DFT results

According to LAK, RuPtAgAl (F-43m) (remark: doubtful: the run may have ended in a false, metastable or unconverged electronic or spin state) has a volume of 15.8 Å³ per atom.
According to BEEF-vdW, Ga3Ni4Ti (I4/mmm) has a volume of 12.7 Å³ per atom.
According to PBEsol, tetragonal GeS2 (I-42d) has a volume of 23.4 Å³ per atom. When it is measured, the volume is 22.88 Å³/atom (diffraction).
According to PET-OMat-S (machine-learned potential), MgLuF5 (C2/c) has a volume of 13.9 Å³ per atom.
At the r2SCAN level, CdHgZn2S4 (Ama2) shows a volume of 22.5 Å³ per atom.
According to MACE-MPA-0 (machine-learned potential), MgAlNO (Pmc21) has a volume of 11.3 Å³ per atom.
According to SG4, CaYPd4Si2P2 (P4mm) (+2% uniaxial strain along [110]) has a volume of 16.4 Å³ per atom.
According to PBEsol, CuBa2O2F (R-3m) has a volume of 21.1 Å³ per atom.
According to PBEsol, FeTi2Ga2 (P4/mbm) (+1.5% biaxial strain in the (001) plane) has a volume of 14.8 Å³ per atom.
According to r2SCAN, Cu3Ag2Co2 (R3m) has a volume of 13.2 Å³ per atom.
At the HSE06 level, RbKH2S2O6 (P1) shows a volume of 15.0 Å³ per atom.
According to r2SCAN, CdAg2GeTe4 (I-42m) (-3% axial strain in the [100] direction) has a volume of 32.1 Å³ per atom.
According to r2SCAN+D3(BJ), C9H9NO2 (P-1) has a volume of 8.8 Å³ per atom. When C9H9NO2 (P-1) is measured, the volume is 9.22 Å³/atom (150 K, diffraction).
According to PBEsol, Ag2BaGeSe3S (Cm) ((010) in-plane biaxial strain of +1.5%) has a volume of 25.5 Å³ per atom.
According to HSE06, V3Pt5 (P4/mmm) has a volume of 14.1 Å³ per atom.
At the r2SCAN+D3(BJ) level, CSe2 (P42/mnm) shows a volume of 30.7 Å³ per atom.